formula, symmetry, case, theory, remark, result, measured
hexagonal Cr3Hf2Si, P63/mmc, "zirconium substitutional on hafnium, 1 in 12", HSE06, doubtful: it includes the strain energy of another functional's geometry, substitutional energy 0.09 eV, -
hexagonal HfBe2, P6/mmm, "(11-20) surface, 7.5 Å film", MS0, -, density of states within about 0.2 eV of the Fermi energy 0.925 states/eV per atom, -
trigonal Pd2Ge, P31m, "manganese substitutional on germanium (site 1 of 2), 1 in 9", HSE06, -, substitutional energy 1.28 eV, -
LiSH, Ama2, -, r²SCAN, -, V/N 15.6 Å³/atom, volume 15.90 Å³/atom (diffraction)
tetragonal Al2Ir2Fe2MnTi, P-4m2, -, r²SCAN, doubtful, density of states within about 0.4 eV of the Fermi energy 0.515 states/eV per atom; spin polarization near the Fermi level -29.13 %; largest atomic spin magnetic moment 3.609 μB, -
tetragonal Ag4TiSc, P4/mmm, "(110) surface, 9.7 Å film", HSE12, doubtful: it includes the strain energy of another functional's geometry, surface energy γ 1.12 J/m², -
ScHfCo2, P4/mmm, "(110) surface, 6.6 Å film", HISS, -, workfunction 4.34 eV, -
monoclinic GaNaAs, C2/m, "(001) surface, 7.1 Å film", HISS, -, theoretical VBM–CBM gap 1.26 eV, -
orthorhombic SnZnPd2La2, Pmc21, -, r²SCAN, -, avg. distance from Sn to its 4 NNs 2.800 angstrom, -
orthorhombic SnSr2P2, Cmc21, -, LAK, doubtful, conduction-band effective mass 2.35 m₀, -
cubic Ga6FeY2, Fm-3m, "(111) surface, 14.8 Å film", HSE06, doubtful, workfunction 4.30 eV, -
monoclinic ZrHf3Se6Te2, Cm, -, vdW-DF-cx, -, density of states within about 0.4 eV of the Fermi energy 0.163 states/eV per atom, -
orthorhombic Au3PdSr4, Pmm2, -, GGA-PBEsol, -, density of states within about 0.4 eV of the Fermi energy 0.506 states/eV per atom, -
monoclinic VAgSrTe3, P21/m, -, LDA, -, density of states within about 0.4 eV of the Fermi energy 0.571 states/eV per atom; spin polarization near the Fermi level 86.80 %; largest atomic spin magnetic moment 1.987 μB, -
orthorhombic VMoW2O8, Cmmm, -, GGA-PBEsol, doubtful, isotropic aggregate VP 7.211 km/s; polycrystalline transverse sound velocity 3.880 km/s; ΘD (elastic) 586.1 K, -
hexagonal ZnMgSSe, P63mc, "(10-10) surface, 3.5 Å film", N12-SX, -, valence band maximum below the vacuum level 6.39 eV, -
hexagonal W3TaN4, P-6m2, -, r²SCAN, -, density of states within about 0.2 eV of the Fermi energy 0.415 states/eV per atom, -
tetragonal NiRhMg4, P4/mmm, "(110) surface, 6.6 Å film", GGA-PBEsol, -, surface energy γ 1.32 J/m², -
monoclinic Al2GaYN4, Pm, "neutral nitrogen vacancy (next to 3 Al), 32-atom cell", HSE06, doubtful: the result may have an error that comes from the set-up or the analysis, average outward displacement of the defect's nearest neighbors 0.152 angstrom, -
orthorhombic RhTiSi, Pnma, -, r²SCAN, -, lattice parameter a 6.259 angstrom; unit cell dimension b 3.804 angstrom; c-axis length 7.223 angstrom; density 6.909 g/cm3; avg. NN distance rNN 2.478 angstrom; avg. distance from Ti to its 11 NNs 2.798 angstrom, -
tetragonal AlCu2Sc3, P4/mmm, -, r²SCAN, -, lattice parameter a 3.265 angstrom; c-axis length 10.04 angstrom; density 4.484 g/cm3; avg. NN distance rNN 2.814 angstrom; avg. distance from Al to its 14 NNs 3.091 angstrom, -
monoclinic ZrSiP2, Pm, -, r2SCAN+SOC, -, density of states within about 0.4 eV of the Fermi energy 0.082 states/eV per atom, -
tetragonal GaAu5Sr, I-4m2, -, GGA-PBEsol, doubtful: the cell is unstable against strain in DFT, single-crystal elastic constant C11 64.39 GPa; single-crystal elastic constant C12 168.2 GPa; single-crystal elastic constant C13 82.08 GPa; single-crystal elastic constant C33 194.2 GPa; single-crystal elastic constant C44 12.71 GPa, -
monoclinic Zr2Hf2S3Se5, Pm, "titanium substitutional on zirconium (next to 1 S and 5 Se), 1 in 4", PET-OMat-S+D3(BJ) (machine-learned potential), -, substitutional energy 0.85 eV, -
monoclinic FeTa5, C2/m, -, PET-OMat-S (machine-learned potential), -, V/N 17.0 Å³/atom, -
tetragonal W4Ti, I4/m, "(110) surface, 19.9 Å film", HSE06, -, theoretical VBM–CBM gap 0.00 eV, -
rhombohedral AuNi3Sb8, R-3, "neutral nickel-on-antimony antisite (next to 3 Ni and 1 Sb), 48-atom cell, from the pure elements", AM05, doubtful: it includes the strain energy of another functional's geometry, E_f 2.49 eV, -
Fe7Co5PdNi, P4mm, -, MACE-MPA-0 (machine-learned potential), -, single-crystal elastic constant C44 123.8 GPa; ν_VRH 0.321, -
orthorhombic AgNCO, Cmcm, "titanium substitutional on silver, 8.33% Ti", r2SCAN+D3(BJ)-ATM, "doubtful: the moment doesn't fit the electron count, so bands are partly filled on this k-mesh", theoretical maximum gap around the Fermi energy 1.380 eV; theoretical HOMO-LUMO energy gap ΔEHL 0.000 eV, undoped AgNCO (Cmcm): optical gap 4.0 eV (optical)
tetragonal W3Ta2, P4/mmm, "(101) surface, 12.5 Å film", r²SCAN, -, density of states within about 0.2 eV of the Fermi energy 0.737 states/eV per atom, -
monoclinic Ga2PtY2, C2/m, "(010) surface, 8.5 Å film", HSE06, doubtful: it includes the strain energy of another functional's geometry, surface energy γ 1.48 J/m², -
monoclinic Al2B2N3As, Cm, "(010) surface, 4.0 Å film", optB88-vdW, doubtful: it includes the strain energy of another functional's geometry, surface energy γ 1.14 J/m², -